r2SCAN run on cubic rhenium trioxide, (111)-plane biaxial strain: -1% finished: average volume per atom = 13.0 Å³ per atom; vs measured: unstrained ReO3 (Pm-3m): volume = 13.02 Å³/atom (diffraction)
PET-OMAD-S (machine-learned potential) run on anatase-type zirconia finished: average volume per atom = 14.2 Å³ per atom; vs measured: ZrO2 (P21/c): volume = 11.72 Å³/atom (diffraction)
PBE run on Al1 N1 Ti2 (P6_3/mmc), under 10 GPa finished: average volume per atom = 12.5 Å³ per atom
r2SCAN run on Ag1 Cu1 Ir1 Ru1 (P3m1) finished: average volume per atom = 14.2 Å³ per atom
PET-OMAD-S (machine-learned potential) run on Cl1 I1 Rb2 (P4/mmm) finished: average volume per atom = 42.7 Å³ per atom
GFN1-xTB (tight binding) run on C2 Ge1 Si1 (R3m), (0001)-plane biaxial strain: +1% finished: average volume per atom = 12.4 Å³ per atom
PET-OMat-S+D3(BJ) (machine-learned potential) run on Bi2 Ca1 Mg2 (P-3m1) finished: average volume per atom = 29.3 Å³ per atom; vs measured: volume = 29.76 Å³/atom (diffraction)
PET-OMAD-S (machine-learned potential) run on B6 Sc2 Zr1 (R-3m) finished: average volume per atom = 9.9 Å³ per atom
SCAN run on zinc-blende CdTe (F-43m), +1% biaxial strain in the (001) plane finished: average volume per atom = 34.7 Å³ per atom; vs measured: unstrained CdTe (F-43m): volume = 34.01 Å³/atom (diffraction)
PBEsol run on C1 Hf1 N1 Ta1 (P4/mmm) finished: average volume per atom = 11.2 Å³ per atom
r2SCAN+rVV10 run on fcc lead, under 2 GPa finished: average volume per atom = 29.3 Å³ per atom; vs measured: Pb (Fm-3m) at ambient pressure: volume = 30.33 Å³/atom (diffraction)
LDA run on Zn2SeTe (P-4m2), at 2 GPa finished: average volume per atom = 23.8 Å³ per atom
LDA run on C6 Y1 (Pm-3m) finished: average volume per atom = 8.6 Å³ per atom
GFN1-xTB (tight binding) run on titanium (P6/mmm), under 4 GPa finished: average volume per atom = 17.8 Å³ per atom; vs measured: Ti (P63/mmc) at ambient pressure: volume = 17.64 Å³/atom (diffraction)
LDA run on CuAu-ordered Ga2PAs (P-4m2) finished: average volume per atom = 21.2 Å³ per atom
r2SCAN run on H-phase Ti2CS finished: average volume per atom = 12.5 Å³ per atom; vs measured: volume = 12.49 Å³/atom (diffraction)
revPBE run on bcc molybdenum, +2% strain applied along the [111] axis finished: average volume per atom = 16.0 Å³ per atom; vs measured: unstrained Mo (Im-3m): volume = 15.59 Å³/atom (diffraction)
r2SCAN+rVV10 run on AuAgZn2 (Fm-3m) finished: average volume per atom = 15.3 Å³ per atom; vs measured: volume = 15.60 Å³/atom (diffraction)
GFN1-xTB (tight binding) run on B2 N1 P1 (Amm2), -4.5% strain applied along the [100] axis finished: average volume per atom = 10.4 Å³ per atom
GFN1-xTB (tight binding) run on 3C-SiC (F-43m), -1.2% uniaxial strain along [110] finished: average volume per atom = 11.2 Å³ per atom; vs measured: unstrained SiC (F-43m): volume = 10.35 Å³/atom (diffraction)
r2SCAN run on Al1 Hf2 N4 Nb1 (I-4m2) finished: average volume per atom = 10.8 Å³ per atom
PBEsol run on Si7 Sn1 (P-43m) finished: average volume per atom = 21.6 Å³ per atom
PBEsol run on Ga1 N2 Y1 (P-4m2) finished: average volume per atom = 14.4 Å³ per atom
PET-OMAD-S (machine-learned potential) run on Cu1 Li1 O2 (C2/m) finished: average volume per atom = 9.3 Å³ per atom